How well do first-principles methods describe CaPd3V4O12 (Im-3)?

Lattice constant a
- experiment: 7.403 Å (300 K, diffraction)
- calculated, DFT (r2SCAN): 7.39 Å

Volume
- experiment: 10.14 Å³/atom (300 K, diffraction)
- calculated, DFT (r2SCAN): 10.09 Å³/atom